Measurements on GaSe (P63/mmc) at ambient pressure find a volume of 24.24 Å³/atom (diffraction). Within r2SCAN+D3(BJ), 2H beta-GaSe (at 0.5 GPa) is found to have a mean atomic volume of 24.1 A^3/atom.
In the lab, LiCo2Ge (Fm-3m) shows a volume of 11.41 Å³/atom (diffraction). LiCo$_{2}$Ge [#139] was studied in r²SCAN, where its mean atomic volume equals 10.6 A^3/atom.
Ir$_{5}$Rh [#123] was studied in SevenNet-l3i5 (machine-learned potential), where its mean atomic volume equals 14.5 A^3/atom.
Experimentally, GeSe (Pnma) has a volume of 22.57 Å³/atom (diffraction). Within r²SCAN, rock-salt GeSe [#225] is found to have a mean atomic volume of 22.2 A^3/atom.
Within BEEF-vdW, ZrNi$_{4}$Sn [#216] is found to have a mean atomic volume of 14.1 A^3/atom.
Measurements on Ca3NBi (Pm-3m) find a volume of 23.36 Å³/atom (diffraction). Within r²SCAN, Ca$_{3}$NBi [#194] is found to have a mean atomic volume of 24.9 A^3/atom.
Y$_{3}$LuZr$_{2}$P$_{6}$ [#38] was studied in r2SCAN+SOC, where its mean atomic volume equals 20.9 A^3/atom.
InAl$_{3}$AsBi$_{3}$ [#38] was studied in MACE-MPA-0 (machine-learned potential), where its mean atomic volume equals 32.1 A^3/atom.
GaAl$_{4}$P$_{5}$ [#160] was studied in GFN1-xTB (tight binding), where its mean atomic volume equals 21.6 A^3/atom.
InSnS3 [P-31m] was studied in HSE06+D3(BJ), where its mean atomic volume equals 23.3 A^3/atom.
Within HSE06, HfTiB$_{4}$ [#71] is found to have a mean atomic volume of 9.2 A^3/atom.
HgZnS2 [P3m1] was studied in HSE06, where its mean atomic volume equals 22.9 A^3/atom.
Y$_{4}$N$_{2}$Br$_{3}$Cl$_{3}$ [#8] was studied in HSE06, where its mean atomic volume equals 26.7 A^3/atom.
Within PET-OMat-S+D3(BJ) (machine-learned potential), KCaI3 [Cmcm] is found to have a mean atomic volume of 39.0 A^3/atom.
RbScTe$_{2}$ [#160] was studied in r²SCAN, where its mean atomic volume equals 34.4 A^3/atom.
Within GGA-PBEsol, IrSbSe [#31] is found to have a mean atomic volume of 20.5 A^3/atom.
Within LDA, K$_{4}$IBrCl$_{2}$F$_{4}$ [#38] is found to have a mean atomic volume of 21.1 A^3/atom.
Within GGA-PBEsol, FePb2 [Fmmm] is found to have a mean atomic volume of 21.1 A^3/atom.
Within HSE06, LaBiO$_{2}$Cl$_{2}$ [#99] is found to have a mean atomic volume of 19.1 A^3/atom.
When CaCd2Sb2 (P-3m1) at ambient pressure is measured, the volume is 28.44 Å³/atom (diffraction). CaCd$_{2}$Sb$_{2}$ [#164] (at 6 GPa) was studied in vdW-DF-cx, where its mean atomic volume equals 25.5 A^3/atom.
Within HSE06+D3, LaFClI [#160] (+1.5% biaxial strain in the (0001) plane) is found to have a mean atomic volume of 28.9 A^3/atom.
MgHg$_{3}$S$_{2}$Te$_{2}$ [#38] was studied in r2SCANh, where its mean atomic volume equals 29.6 A^3/atom.
Within HSE12, Ag$_{2}$CuAsS$_{4}$ [#82] is found to have a mean atomic volume of 21.2 A^3/atom.
Measurements on GaP (F-43m) find a volume of 20.24 Å³/atom (diffraction). Within r²SCAN, 2H-GaP is found to have a mean atomic volume of 20.3 A^3/atom.